DFT results

Crystal & Symmetry & System & measured & Theory & Remark & Result \\
\hline
SrZn$_5$ & P6/mmm, no. 191 & - & - & DFT-PBEsol & - & e-ph resistivity at 300 K (I ∥ ab) 16.77 μΩ·cm; phonon-limited electrical resistivity ρ$_c$ at 300 K 10.77 μΩ·cm; electron-phonon coupling strength λ 0.444; conduction-electron mean free path at 300 K 9.458 nm \\
IrO2 & P42/mnm & +0.8% biaxial strain in the (001) plane & unstrained IrO2 (rutile, P42/mnm): resistivity = 28 μΩ cm (single crystal, in the basal plane, 300 K, resistivity), resistivity = 49 μΩ cm (single crystal, along c, 300 K, resistivity) & DFT-PBEsol & - & e-ph resistivity at 300 K (I ∥ ab) 7.285 μΩ·cm; phonon-limited electrical resistivity ρ$_c$ at 300 K 12.15 μΩ·cm; electron-phonon coupling strength λ 0.160; conduction-electron mean free path at 300 K 15.56 nm \\
VNbCN & P3m1, no. 156 & - & - & DFT (r2SCAN) & - & e-ph resistivity at 300 K (I ∥ ab) 27.89 μΩ·cm; phonon-limited electrical resistivity ρ$_c$ at 300 K 31.93 μΩ·cm; electron-phonon coupling strength λ 0.598; conduction-electron mean free path at 300 K 3.938 nm \\
Pt$_2$Ga$_3$ & P$\bar{3}$m1, no. 164 & - & - & DFT-PBEsol & - & e-ph resistivity at 300 K (I ∥ ab) 12.93 μΩ·cm; phonon-limited electrical resistivity ρ$_c$ at 300 K 26.11 μΩ·cm; electron-phonon coupling strength λ 0.360; conduction-electron mean free path at 300 K 11.66 nm \\
bcc molybdenum & - & +1.6% biaxial strain in the (001) plane & unstrained Mo (Im-3m): resistivity = 5.34 μΩ cm (polycrystal, 293 K, handbook value), resistivity = 5.4 μΩ cm (298 K), electron–phonon coupling constant = 0.41 (by McMillan's formula, inverted McMillan formula from Tc and the Debye temperature) & DFT (r2SCAN) & - & e-ph resistivity at 300 K (I ∥ ab) 6.090 μΩ·cm; phonon-limited electrical resistivity ρ$_c$ at 300 K 5.957 μΩ·cm; electron-phonon coupling strength λ 0.444; conduction-electron mean free path at 300 K 12.26 nm \\
lanthanum hexaboride & Pm$\bar{3}$m, no. 221 & +3% uniaxial strain along [001] & unstrained LaB6 (Pm-3m): electron–phonon coupling constant = 0.33 (by McMillan's formula, from superconducting transition temperature); unstrained LaB6 (simple cubic, CsCl-type, Pm-3m): resistivity = 15 μΩ cm (293 K) & DFT-PBEsol & - & e-ph resistivity at 300 K (I ∥ ab) 8.204 μΩ·cm; phonon-limited electrical resistivity ρ$_c$ at 300 K 8.409 μΩ·cm; electron-phonon coupling strength λ 0.241; conduction-electron mean free path at 300 K 20.29 nm \\
ScTiN2 & P4/nmm & 2 + 2 superlattice & - & DFT (r2SCAN) & - & e-ph resistivity at 300 K (I ∥ ab) 45.29 μΩ·cm; phonon-limited electrical resistivity ρ$_c$ at 300 K 185.1 μΩ·cm; electron-phonon coupling strength λ 0.834; conduction-electron mean free path at 300 K 3.291 nm \\
L12 TiPd$_3$ & - & -0.8% uniaxial strain along [001] & - & DFT-PBEsol & - & e-ph resistivity at 300 K (I ∥ ab) 11.40 μΩ·cm; phonon-limited electrical resistivity ρ$_c$ at 300 K 12.04 μΩ·cm; electron-phonon coupling strength λ 0.067; conduction-electron mean free path at 300 K 43.99 nm \\
Nb$_2$AlC MAX phase & - & +3.6% uniaxial strain along [0001] & unstrained Nb2AlC (P63/mmc): resistivity = 39 μΩ cm (295 K) & DFT (r2SCAN) & - & e-ph resistivity at 300 K (I ∥ ab) 12.32 μΩ·cm; phonon-limited electrical resistivity ρ$_c$ at 300 K 66.04 μΩ·cm; electron-phonon coupling strength λ 0.344; conduction-electron mean free path at 300 K 8.369 nm \\
TaW2CN2 & P-6m2 & on the lattice of TaNb2CN2 & - & DFT-PBEsol & - & e-ph resistivity at 300 K (I ∥ ab) 21.13 μΩ·cm; phonon-limited electrical resistivity ρ$_c$ at 300 K 20.12 μΩ·cm; electron-phonon coupling strength λ 0.431; conduction-electron mean free path at 300 K 6.694 nm \\
fcc silver & - & -0.75% biaxial strain in the (001) plane & unstrained Ag (Fm-3m): resistivity = 1.59 μΩ cm (DC), electron–phonon coupling constant = 0.13 (recommended thermodynamic lambda); unstrained Ag (fcc, Fm-3m): resistivity = 1.6 μΩ cm (293 K) & DFT (r2SCAN) & - & e-ph resistivity at 300 K (I ∥ ab) 1.748 μΩ·cm; phonon-limited electrical resistivity ρ$_c$ at 300 K 1.759 μΩ·cm; electron-phonon coupling strength λ 0.139; conduction-electron mean free path at 300 K 50.03 nm \\
W$_3$Ta & P4$_2$/mmc, no. 131 & on the lattice of W3Mo & - & DFT-PBEsol & - & e-ph resistivity at 300 K (I ∥ ab) 24.44 μΩ·cm; phonon-limited electrical resistivity ρ$_c$ at 300 K 24.84 μΩ·cm; electron-phonon coupling strength λ 0.474; conduction-electron mean free path at 300 K 5.802 nm \\
tantalum trialuminide & I4/mmm, no. 139 & on the lattice of HfAl3 & unstrained TaAl3 (I4/mmm): resistivity = 141.9 μΩ cm & DFT-PBEsol & doubtful & e-ph resistivity at 300 K (I ∥ ab) 34.73 μΩ·cm; phonon-limited electrical resistivity ρ$_c$ at 300 K 30.28 μΩ·cm; electron-phonon coupling strength λ 0.157; conduction-electron mean free path at 300 K 19.27 nm \\
MoVN$_2$ & P$\bar{6}$m2, no. 187 & - & - & DFT-PBEsol & - & e-ph resistivity at 300 K (I ∥ ab) 8.881 μΩ·cm; phonon-limited electrical resistivity ρ$_c$ at 300 K 148.5 μΩ·cm; electron-phonon coupling strength λ 0.261; conduction-electron mean free path at 300 K 9.686 nm \\
kotulskite (palladium monotelluride) & - & - & resistivity = 61.7 μΩ cm (NiAs-type hexagonal, single crystal, 300 K, four-probe resistivity), electron–phonon coupling constant = 0.7 (polycrystal, by McMillan's formula, McMillan formula from Tc and a Debye temperature of 200 K) & DFT-PBEsol & - & e-ph resistivity at 300 K (I ∥ ab) 25.45 μΩ·cm; phonon-limited electrical resistivity ρ$_c$ at 300 K 16.94 μΩ·cm; electron-phonon coupling strength λ 0.642 \\
tin triphosphide & R$\bar{3}$m, no. 166 & - & - & DFT-PBEsol & - & e-ph resistivity at 300 K (I ∥ ab) 50.13 μΩ·cm; phonon-limited electrical resistivity ρ$_c$ at 300 K 22.91 μΩ·cm; electron-phonon coupling strength λ 0.442; conduction-electron mean free path at 300 K 8.923 nm \\
AlB2-type HfB2 & P6/mmm & -0.8% uniaxial strain along [0001] & unstrained HfB2 (P6/mmm): resistivity = 10 μΩ cm, resistivity = 11 μΩ cm & DFT-PBEsol & - & e-ph resistivity at 300 K (I ∥ ab) 4.318 μΩ·cm; phonon-limited electrical resistivity ρ$_c$ at 300 K 5.369 μΩ·cm; electron-phonon coupling strength λ 0.120; conduction-electron mean free path at 300 K 50.20 nm \\
LaRu$_2$P$_2$ & I4/mmm, no. 139 & on the lattice of LaRu2Si2 & unstrained LaRu2P2 (I4/mmm): resistivity = 110 μΩ cm (in the basal plane, 300 K, as recorded in the Material Properties Open Database) & DFT-PBEsol & - & e-ph resistivity at 300 K (I ∥ ab) 65.19 μΩ·cm; phonon-limited electrical resistivity ρ$_c$ at 300 K 22.27 μΩ·cm; electron-phonon coupling strength λ 0.623; conduction-electron mean free path at 300 K 5.236 nm \\
α-nickel(II) sulfide & P6$_3$/mmc, no. 194 & - & - & DFT (r2SCAN) & - & e-ph resistivity at 300 K (I ∥ ab) 54.82 μΩ·cm; phonon-limited electrical resistivity ρ$_c$ at 300 K 28.93 μΩ·cm; electron-phonon coupling strength λ 0.692; conduction-electron mean free path at 300 K 3.159 nm \\
AlB2-type lutetium diboride & P6/mmm, no. 191 & - & - & DFT (r2SCAN) & - & e-ph resistivity at 300 K (I ∥ ab) 10.14 μΩ·cm; phonon-limited electrical resistivity ρ$_c$ at 300 K 10.39 μΩ·cm; electron-phonon coupling strength λ 0.371; conduction-electron mean free path at 300 K 11.95 nm \\
ditantalum silicide & I4/mcm, no. 140 & - & resistivity = 124 μΩ cm (293 K), resistivity = 124 μΩ cm (C16) & DFT-PBEsol & - & e-ph resistivity at 300 K (I ∥ ab) 45.37 μΩ·cm; phonon-limited electrical resistivity ρ$_c$ at 300 K 27.50 μΩ·cm; electron-phonon coupling strength λ 0.371; conduction-electron mean free path at 300 K 5.264 nm \\
Pt2Si & I4/mmm & +1% biaxial strain in the (001) plane & Pt2Si (I4/mmm): resistivity = 35.2 μΩ cm (film, 295 K, four-point probe) & DFT-PBEsol & - & e-ph resistivity at 300 K (I ∥ ab) 5.069 μΩ·cm; phonon-limited electrical resistivity ρ$_c$ at 300 K 4.068 μΩ·cm; electron-phonon coupling strength λ 0.289; conduction-electron mean free path at 300 K 34.47 nm \\
CoNiSi$_2$ & P4/mmm, no. 123 & - & - & DFT-PBEsol & - & e-ph resistivity at 300 K (I ∥ ab) 34.78 μΩ·cm; phonon-limited electrical resistivity ρ$_c$ at 300 K 34.00 μΩ·cm; electron-phonon coupling strength λ 0.935; conduction-electron mean free path at 300 K 3.542 nm \\
hcp Li & P63/mmc & -3% uniaxial strain along [0001] & unstrained Li (Im-3m): resistivity = 9.3 μΩ cm (293 K), resistivity = 9.47 μΩ cm (298 K); unstrained Li (phase not stated): electron–phonon coupling constant = 0.45 (point-contact (transport-like) lambda, free-electron model, point-contact spectroscopy) & DFT-PBEsol & - & e-ph resistivity at 300 K (I ∥ ab) 10.31 μΩ·cm; phonon-limited electrical resistivity ρ$_c$ at 300 K 9.268 μΩ·cm; electron-phonon coupling strength λ 0.357; conduction-electron mean free path at 300 K 10.52 nm \\
MoWC$_2$ & P$\bar{3}$m1, no. 164 & - & - & DFT (r2SCAN) & - & e-ph resistivity at 300 K (I ∥ ab) 29.63 μΩ·cm; phonon-limited electrical resistivity ρ$_c$ at 300 K 29.10 μΩ·cm; electron-phonon coupling strength λ 0.505; conduction-electron mean free path at 300 K 5.477 nm \\
hexagonal silver oxide & P$\bar{3}$m1, no. 164 & - & - & DFT-PBEsol & - & e-ph resistivity at 300 K (I ∥ ab) 36.08 μΩ·cm; phonon-limited electrical resistivity ρ$_c$ at 300 K 33.64 μΩ·cm; electron-phonon coupling strength λ 0.524; conduction-electron mean free path at 300 K 3.187 nm \\
D022 TiAl3 & I4/mmm & at 9 GPa & TiAl3 (I4/mmm): resistivity = 20 μΩ cm (film, approximate value) & DFT (r2SCAN) & - & e-ph resistivity at 300 K (I ∥ ab) 7.616 μΩ·cm; phonon-limited electrical resistivity ρ$_c$ at 300 K 8.192 μΩ·cm; electron-phonon coupling strength λ 0.151; conduction-electron mean free path at 300 K 18.90 nm \\
WNbC2 & P-6m2 & on the lattice of TaNbC2 & - & DFT (r2SCAN) & - & e-ph resistivity at 300 K (I ∥ ab) 27.06 μΩ·cm; phonon-limited electrical resistivity ρ$_c$ at 300 K 145.6 μΩ·cm; electron-phonon coupling strength λ 0.618; conduction-electron mean free path at 300 K 3.299 nm \\
Nb$_2$CIn MAX phase & - & - & - & DFT-PBEsol & - & e-ph resistivity at 300 K (I ∥ ab) 17.58 μΩ·cm; phonon-limited electrical resistivity ρ$_c$ at 300 K 32.45 μΩ·cm; electron-phonon coupling strength λ 0.328; conduction-electron mean free path at 300 K 7.490 nm \\
Nb2CS MAX phase & P63/mmc & - & - & DFT-PBEsol & - & e-ph resistivity at 300 K (I ∥ ab) 21.67 μΩ·cm; phonon-limited electrical resistivity ρ$_c$ at 300 K 65.36 μΩ·cm; electron-phonon coupling strength λ 0.641; conduction-electron mean free path at 300 K 4.696 nm \\
Zr$_2$AlN MAX phase & - & - & - & DFT-PBEsol & - & e-ph resistivity at 300 K (I ∥ ab) 21.83 μΩ·cm; phonon-limited electrical resistivity ρ$_c$ at 300 K 26.36 μΩ·cm; electron-phonon coupling strength λ 0.336; conduction-electron mean free path at 300 K 7.761 nm \\
Sc$_2$BC$_2$ & I4/mmm, no. 139 & - & - & DFT-PBEsol & - & e-ph resistivity at 300 K (I ∥ ab) 25.97 μΩ·cm; phonon-limited electrical resistivity ρ$_c$ at 300 K 11.23 μΩ·cm; electron-phonon coupling strength λ 0.290; conduction-electron mean free path at 300 K 8.370 nm \\